SevenNet-l3i5 (machine-learned potential) run on rocksalt zirconium nitride, -2.4% uniaxial strain along [110] finished: mean atomic volume = 12 Å³/atom [measured: unstrained ZrN (Fm-3m): volume 11.99 Å³/atom (diffraction)]
GGA-PBE run on Zn2Ca3O5 [R-3m] finished: ΔEf = -2.2 eV atom⁻¹